## InGa2AlO6 [Cm]
HSE06@PBE results
theoretical widest band gap in the vicinity of the Fermi level: 3.240 eV
theoretical electronic gap between occupied and empty levels: 3.240 eV

## CsAgBr2 [P21/m]
BLYP results
theoretical widest band gap in the vicinity of the Fermi level: 2.321 eV
theoretical electronic gap between occupied and empty levels: 2.321 eV

## MgZnO2 [Pmc2_1], Y_Mg defect, 1 out of 8
r²SCAN results
theoretical widest band gap in the vicinity of the Fermi level: 2.595 eV
theoretical electronic gap between occupied and empty levels: 0.000 eV
experiment: MgZnO2 (alloy, P63mc): band gap 4.5 eV (film)

## aluminum chloride (AlCl3) [C2/m], +2.4% biaxial strain in the (001) plane
PBE+D3(BJ) results
theoretical widest band gap in the vicinity of the Fermi level: 5.064 eV
theoretical electronic gap between occupied and empty levels: 5.064 eV

## zincblende gallium nitride, H_i[0] defect, 32-atom supercell
r²SCAN+D4 results
theoretical widest band gap in the vicinity of the Fermi level: 2.127 eV
theoretical electronic gap between occupied and empty levels: 0.000 eV
experiment: undoped GaN (zincblende, F-43m): band gap 3.3 eV (0 K, direct)

## Zr2S3Se [P3m1], Se_S[0] defect (site 3 of 3), 54-atom supercell
optB88-vdW results
theoretical widest band gap in the vicinity of the Fermi level: 0.360 eV
theoretical electronic gap between occupied and empty levels: 0.360 eV

## zinc silicon nitride (ZnSiN2) [R3m], V_N[0] defect (next to 1 Si), 28-atom supercell
LDA results
theoretical widest band gap in the vicinity of the Fermi level: 1.119 eV
theoretical electronic gap between occupied and empty levels: 0.000 eV

## MgZn3O4 [Cm], -2.4% biaxial strain in the (11-20) plane
HSE results
theoretical widest band gap in the vicinity of the Fermi level: 2.964 eV
theoretical electronic gap between occupied and empty levels: 2.964 eV
experiment: Mg0.25Zn0.75O (alloy, wurtzite, P63mc): band gap 3.8 eV (film, 300 K, optical absorption)

## CdZnS2 [P3m1]
mBJ results
theoretical widest band gap in the vicinity of the Fermi level: 2.992 eV
theoretical electronic gap between occupied and empty levels: 2.992 eV

## WMo3S8 [Pmm2]
PBE0@PBE results
theoretical widest band gap in the vicinity of the Fermi level: 1.966 eV
theoretical electronic gap between occupied and empty levels: 1.966 eV

## Al2PAs [P3m1]
r²SCAN0 results
theoretical widest band gap in the vicinity of the Fermi level: 3.237 eV
theoretical electronic gap between occupied and empty levels: 3.237 eV

## W2Mo2S5Se3 [Pm]
HSE results
theoretical widest band gap in the vicinity of the Fermi level: 1.317 eV
theoretical electronic gap between occupied and empty levels: 1.317 eV

## In2Ga4PAs5 [Pm], Ti_In defect (next to 2 As and 2 P), 1 out of 4
LDA results
theoretical widest band gap in the vicinity of the Fermi level: 0.216 eV
theoretical electronic gap between occupied and empty levels: 0.000 eV

## ZnAl6SiN8 [Pm], neutral Al vacancy (site 1 of 4), 32-atom cell
GGA-PBE results
theoretical widest band gap in the vicinity of the Fermi level: 2.792 eV
theoretical electronic gap between occupied and empty levels: 0.122 eV

## ilmenite-type lithium niobate [R-3], Zn_Li defect, 1 out of 8
GGA-PBEsol results
theoretical widest band gap in the vicinity of the Fermi level: 3.632 eV
theoretical electronic gap between occupied and empty levels: 0.000 eV
experiment: undoped LiNbO3 (R3c): optical gap 3.8 eV (single crystal, onset of fundamental absorption, approximate)

## Pb2BrI3 [P3m1]
HSE06@PBE results
theoretical widest band gap in the vicinity of the Fermi level: 2.837 eV
theoretical electronic gap between occupied and empty levels: 2.837 eV

## antimony sulfobromide (SbSBr) [Pnma], Se_S defect, 1 out of 8
HSE06@PBE results
theoretical widest band gap in the vicinity of the Fermi level: 2.223 eV
theoretical electronic gap between occupied and empty levels: 2.223 eV
experiment: undoped SbSBr (Pnma): band gap 2.2 eV

## LaYNb2O8 [C2]
HSE06@PBE results
theoretical widest band gap in the vicinity of the Fermi level: 5.552 eV
theoretical electronic gap between occupied and empty levels: 5.552 eV

## Cd4S2TeSe [Pmm2]
GGA-PBEsol results
theoretical widest band gap in the vicinity of the Fermi level: 0.374 eV
theoretical electronic gap between occupied and empty levels: 0.374 eV

## Sn4S5Se3 [P1], Se_S[0] defect (site 1 of 5), 24-atom supercell
r²SCAN+rVV10 results
theoretical widest band gap in the vicinity of the Fermi level: 0.833 eV
theoretical electronic gap between occupied and empty levels: 0.833 eV
experiment: undoped SnS1.25Se0.75 (alloy, P-3m1): optical gap 1.71 eV (300 K, piezoreflectance)

## rutile titanium dioxide, H_i[0] defect, 24-atom supercell
HSE results
theoretical widest band gap in the vicinity of the Fermi level: 3.483 eV
theoretical electronic gap between occupied and empty levels: 0.000 eV
experiment: undoped TiO2 (rutile, P42/mnm): band gap 3.0 eV

## BiSbTe3, V_Bi[0] defect in a sheet, 20-atom supercell
GGA-PBE results
remark: doubtful: the moment doesn't fit the electron count, so bands are partly filled on this k-mesh
theoretical widest band gap in the vicinity of the Fermi level: 0.771 eV
theoretical electronic gap between occupied and empty levels: 0.000 eV

## SiGe [Pm], Si_Ge[0] defect (site 8 of 8), 32-atom supercell
GGA-PBE results
theoretical widest band gap in the vicinity of the Fermi level: 0.387 eV
theoretical electronic gap between occupied and empty levels: 0.387 eV
experiment: Si0.5Ge0.5 (alloy, amorphous): optical gap 1.45 eV (film, hydrogenated a-Si,Ge:H, about 50 at.% Ge, glow discharge, Tauc plot)

## thortveitite-type indium disilicate, Cu_i[0] defect, 33-atom supercell
GGA-PBEsol results
theoretical widest band gap in the vicinity of the Fermi level: 0.905 eV
theoretical electronic gap between occupied and empty levels: 0.000 eV

## InGa3P4 [R3m], As substituting for P (site 1 of 4), 1 in 16
GGA-PBEsol results
theoretical widest band gap in the vicinity of the Fermi level: 0.828 eV
theoretical electronic gap between occupied and empty levels: 0.828 eV

## InGa3Se4 [P3m1]
rev-vdW-DF2 results
theoretical widest band gap in the vicinity of the Fermi level: 0.435 eV
theoretical electronic gap between occupied and empty levels: 0.435 eV

## calcium fluoride (CaF2) [Fm-3m]
HSE06@PBE results
theoretical widest band gap in the vicinity of the Fermi level: 9.215 eV
theoretical electronic gap between occupied and empty levels: 9.215 eV
experiment: band gap 12.0 eV (298 K)

## TiSi3O8 [P2/m]
HSE06+D3(BJ)-ATM results
theoretical widest band gap in the vicinity of the Fermi level: 2.829 eV
theoretical electronic gap between occupied and empty levels: 2.829 eV

## SnSi5C6 [P3m1], Si_Sn[0] defect, 48-atom supercell
r²SCAN results
theoretical widest band gap in the vicinity of the Fermi level: 1.580 eV
theoretical electronic gap between occupied and empty levels: 1.580 eV

## WSeTe, sheet
HSE06@PBE results
theoretical widest band gap in the vicinity of the Fermi level: 1.849 eV
theoretical electronic gap between occupied and empty levels: 1.849 eV

## wurtzite MgO [P63mc], neutral Mg vacancy, under +2.25% of biaxial strain in the (0001) plane, 36-atom cell
GGA-PBE results
theoretical widest band gap in the vicinity of the Fermi level: 3.194 eV
theoretical electronic gap between occupied and empty levels: 0.000 eV
experiment: undoped MgO (rocksalt, Fm-3m): band gap 7.67 eV (direct)

## Al2SeS [P-6m2]
r²SCAN+rVV10 results
theoretical widest band gap in the vicinity of the Fermi level: 1.500 eV
theoretical electronic gap between occupied and empty levels: 1.500 eV